Calculated properties

At the r2SCAN meta-GGA level, beta-copper(I) iodide (space group P6₃mc, No. 186) shows a density of 5.79 g cm⁻³, an energy relative to competing phases of 24 meV atom⁻¹ and a cohesive energy per atom of 2.77 eV atom⁻¹. When CuI (F-43m) is measured, the cohesive energy is 125 kcal/mol (thermochemical cycle). When CuI (cubic, F-43m) is measured, the density is 5.62 g/cm³.
According to r2SCAN meta-GGA, TmCu₂ScS₄ (space group P2/m, No. 10) has an E_form of -1.53 eV atom⁻¹.
At the r2SCAN meta-GGA level, La₃Co₄Ge₂Si₂ (space group I4/mmm, No. 139) shows a density of 6.88 g cm⁻³, an energy relative to competing phases of 48 meV atom⁻¹, a cohesive energy per atom of 4.94 eV atom⁻¹ and a total DOS at the Fermi energy of 0.51 per eV per atom.
According to r2SCAN meta-GGA, Th₃N₂Te₂F₂ (space group P3̄m1, No. 164) has a density of 8.24 g cm⁻³, an energy relative to competing phases of 140 meV atom⁻¹ and a cohesive energy per atom of 6.21 eV atom⁻¹.
At the r2SCAN meta-GGA level, YCuCl₄ (space group I4₁/a, No. 88) shows an E_form of -1.92 eV atom⁻¹.
According to r2SCAN meta-GGA, UAl₂Si₂ (space group Cmmm, No. 65) has a largest site-resolved magnetic moment of 1.72 μB, a saturation magnetization of 0.00 T, an absolute spin polarisation at the Fermi level of 0.0 % and an energy gain of the FM state over the most stable alternative spin configuration of -75 meV per magnetic atom.
According to PBEsol, Si: silicon with 1 Cu and 1 Li added, in charge state +1, structure 1361c8 has a total energy change from the initial state of -0.99 eV.
According to r2SCAN meta-GGA, the (111) facet of full-Heusler Ru₂TaGa has an E_surf of 3.19 J/m².
At the r2SCAN meta-GGA level, ilmenite-type ZnSiO3 (space group R-3) shows a density of 5.24 g cm⁻³, an energy relative to competing phases of 115 meV atom⁻¹ and a cohesive energy per atom of 5.31 eV atom⁻¹. When it is measured, the density is 5.253 g/cm³ (ilmenite, X-ray density, powder X-ray diffraction).
At the HSE06 hybrid DFT level, RbLuZnTe3 (space group Cmcm) shows a computed band gap of 2.08 eV.
According to r²SCAN+rVV10, Li₃TeI (space group P3̄m1, No. 164) has an E_form of -1.22 eV atom⁻¹.
According to HSE06 hybrid DFT, orthorhombic BaZn₂As₂ has a computed band gap of 0.73 eV. Measurements on BaZn2As2 (tetragonal ThCr2Si2-type (beta), I4/mmm) find a band gap of 0.23 eV (ceramic, four-probe dc conductivity).
According to r²SCAN+rVV10, the (10-10) surface of LaAlN2 (space group P3121) has an E_surf of 2.05 J/m².
At the DFT (PBE) level, ThNi₂Si₂ (space group I4/mmm, No. 139) shows an atomic volume of 16.0 Å^3/atom. Experimentally, it has a volume of 15.87 Å³/atom (diffraction).
According to HSE06 hybrid DFT, PdS₆Cl₂ (space group P2₁/c, No. 14) has a computed band gap of 2.93 eV.
According to r²SCAN, with faces that a learned potential relaxed and DFT didn't, Hg₂Zr₅N₄ (space group P3̄m1, No. 164) has a formation energy of a 5 nm nanoparticle from MLIP-relaxed slabs (no DFT relaxation) of -1.259 eV atom⁻¹.
According to r2SCAN meta-GGA, Ta2As (space group P4/nmm) has a magnetic moment per atom of 0.00 Bohr magnetons per atom.
At the r²SCAN with spin-orbit coupling level, Ag₃NbTe₄ (space group P4̄3m, No. 215) shows a spin-orbit split-off energy ΔSO (r2SCAN) of 0.298 eV, a r²SCAN spin-splitting energy ΔE at the VBM of 2 meV, a r2SCAN spin splitting at the conduction band minimum of 0.000 meV, a r2SCAN Rashba coefficient αR at the CBM of 0.04 eV Å and a valley splitting energy at the top of the valence band with the r2SCAN meta-GGA of 0.000 meV.
According to r²SCAN+rVV10, LuSeF (space group Cmcm, No. 63) has a density of 7.50 g cm⁻³, an energy relative to competing phases of 23 meV atom⁻¹ and a cohesive energy per atom of 5.84 eV atom⁻¹.
At the r²SCAN+rVV10 level, Lu3InTe5 (space group Pm) shows a density of 7.28 g cm⁻³ and a cohesive energy per atom of 4.51 eV atom⁻¹.
At the HSE06 hybrid DFT level, BiSiI (space group P3m1, No. 156) shows a computed band gap of 0.75 eV.
At the r2SCAN meta-GGA level, the (102) facet of PaON (space group P4/nmm, No. 129) shows an E_surf of 0.92 J/m².
According to r²SCAN, from the Fermi surface, SrZnSi (space group P6₃/mmc, No. 194) has a mean free-carrier plasma frequency ωpl of 1.77 eV.
At the RPBE level, Pt/Rh(111) at 250 °C and 100 Pa shows an energy change of the most favourable swap with the second atomic layer of 0.44 eV, an energy barrier for O + H of 0.83 eV and a barrier for the reaction of OH with atomic hydrogen of 0.23 eV.
According to r2SCAN meta-GGA, the (0001) surface of Ti3As4Se2S4 (space group P-3m1) has a vacuum work function of 5.40 eV.
According to r²SCAN+rVV10, Cd2Zr3Se8 (space group R-3m) has an E_form of -1.20 eV atom⁻¹.
At the r2SCAN meta-GGA level, DyIrSi₃ (space group I4mm, No. 107) shows a density of 8.60 g cm⁻³, an energy relative to competing phases of 2 meV atom⁻¹ and a total DOS at the Fermi energy of 0.25 per eV per atom.
At the r2SCAN meta-GGA level, Ba3Gd4O9 (space group R3) shows a largest site-resolved magnetic moment of 6.84 μB, a saturation magnetization of 0.00 T and an energy gain of the FM state over the most stable alternative spin configuration of -3 meV per magnetic atom.
According to r2SCAN meta-GGA, Ca3(PO4)2 (space group R-3m) has a magnetic moment per atom of 0.00 Bohr magnetons per atom.
At the DFT (PBEsol) level, NaBaMgCu (space group P4/nmm, No. 129) shows an atomic volume of 30.2 Å^3/atom.
According to r²SCAN+rVV10, lithium zinc thiophosphate (space group I4̄, No. 82) has an E_form of -0.79 eV atom⁻¹.
At the r²SCAN+rVV10 level, NbVO₅ (space group P2₁/c, No. 14) shows an E_form of -2.72 eV atom⁻¹.